Simulation summary

According to HSE06, NiO (space group Fm-3m) has an ε_inf of 5.11. Measurements on NiO (Fm-3m) find an electronic permittivity of 5.4.
According to r2SCANh, scheelite-type EuWO4 has a Eu spin magnetic moment ms of 6.76 Bohr magnetons and a W spin magnetic moment ms of 0.03 Bohr magnetons.
At the PBE+U level, terbium iron garnet (Tb3Fe5O12) shows a volume of 12 Å³/atom. In experiments on it, the volume is 12.02 Å³/atom (diffraction).
According to r2SCAN-L, L12 FePd3 has a volume of 15 Å³/atom.
According to revPBE, PbSiO3 (space group P2/c) has a volume of 16 Å³/atom. Experiment gives PbSiO3 (P2/c) a volume of 14.93 Å³/atom (diffraction).
According to rev-vdW-DF2, pyrite-type SiP2 (space group Pa-3) has a volume of 16 Å³/atom. In the lab, SiP2 (Pa-3) shows a volume of 15.28 Å³/atom (diffraction).
At the r2SCAN0 level, spinel Sn3N4 (space group Fd-3m) shows an E_f of 0.1 eV/atom.
According to HSEsol, tetragonal WB has an E_f of -0.4 eV/atom. When it is measured, the formation enthalpy is -63 kJ/mol (α, tetragonal Bg α-MoB-type, 298 K).
According to r2SCAN+D3, forsterite (Mg2SiO4) has an orientation-averaged shear modulus G of 86.7 GPa, an aggregate Young's modulus of 215 GPa, an isotropic Poisson ratio ν of 0.237, a C11 of 212 GPa, a C12 of 75.8 GPa and a C13 of 72.3 GPa. Measurements on Mg2SiO4 (Pnma) find a shear modulus of 80 GPa (forsterite, 298 K, ultrasonic interferometry), a Young's modulus of 201.39 GPa (forsterite) and a Poisson's ratio of 0.241 (295 K, Voigt-Reuss-Hill average of measured elastic constants).
At the BLYP level, L12 NbRh3 shows a C33 of 346 GPa, a C44 of 147 GPa and a C66 of 147 GPa.
At the PBE+D3 level, alpha-CsCl (space group Pm-3m) shows a Γ-point TO mode frequency of 89.3 cm⁻¹. Experimentally, it has a zone-centre TO phonon of 99 cm⁻¹ (infrared reflectivity oscillator fit).
According to vdW-DF2, zinc-blende CdSe has a volume of 32 Å³/atom. When CdSe (P63mc) is measured, the volume is 28.05 Å³/atom (diffraction).
According to PBE+D3, CsCl-type CsBr (space group Pm-3m) has an E_f of -1.8 eV/atom. When CsBr (Pm-3m) is measured, the formation enthalpy is -394.6 kJ/mol (298 K).
At the vdW-DF3-opt2 level, MoI2 (space group Cmce) shows a volume of 34 Å³/atom. Experimentally, MoI2 (Cmce) has a volume of 34.64 Å³/atom (diffraction).
According to r2SCAN+rVV10, chalcopyrite CdSnAs2 (space group I-42d) has a volume of 28 Å³/atom.
According to PBE0, anti-NiAs-type CrH has an orientation-averaged shear modulus G of 72.9 GPa, an aggregate Young's modulus of 174 GPa, an isotropic Poisson ratio ν of 0.196, a C11 of 213 GPa, a C12 of 52.0 GPa and a C13 of 42.9 GPa.
At the PBE0 level, pyrophanite (MnTiO3) shows a Mn spin magnetic moment ms of 4.17 Bohr magnetons. When it is measured, the ordered moment is 4.55 μB (powder, for Mn, 4.2 K, neutron diffraction).
According to optB86b-vdW, Ca5(PO4)3F (space group P63/m) has an E_f of -3.2 eV/atom. Measurements on Ca5(PO4)3F (P63/m) find a formation enthalpy of -13744 kJ/mol for Ca10(PO4)6F2 (apatite, 298.15 K).
According to PBE+D3, wolframite-type NiWO4 has a Ni spin magnetic moment ms of 1.49 Bohr magnetons. As measured, it has an ordered moment of 2.25 μB (single crystal, for Ni, single-crystal neutron diffraction).
According to PBEsol, rock-salt RbI (space group Fm-3m) has an E_f of -1.5 eV/atom. Experimentally, RbI (Fm-3m) has a formation enthalpy of -330 kJ/mol (298 K, thermochemical table).
According to r2SCAN, tolbachite (CuCl2) has a unit-cell parameter a of 6.964 Å, a lattice parameter b of 3.293 Å, a cell length c of 6.842 Å and a lattice angle β of 119.36 deg. In the lab, CuCl2 (C2/m) shows a = 6.799, b = 3.294, c = 6.772 Å (monoclinic layered, 2.55 K, neutron powder diffraction, on the paper's own axes).
According to AFQMC, ZnAl2O4 spinel (on the r2SCAN structure) (remark: in a supercell of 14 atoms, carried to the infinite crystal by the RPA) has a volume of 9 Å³/atom. In experiments on ZnAl2O4 (Fd-3m), the volume is 9.46 Å³/atom (diffraction).
At the HSEsol level, CaTi2O4-type MgCr2O4 shows an E_f of -2.5 eV/atom. Experimentally, MgCr2O4 (spinel, Fd-3m) has a formation enthalpy of -1771.1 kJ/mol (298 K).
According to PBEsol, Os (space group P63/mmc) has a unit-cell parameter a of 2.729 Å and a cell length c of 4.309 Å. Experiment gives it a = 2.73, c = 4.31 Å.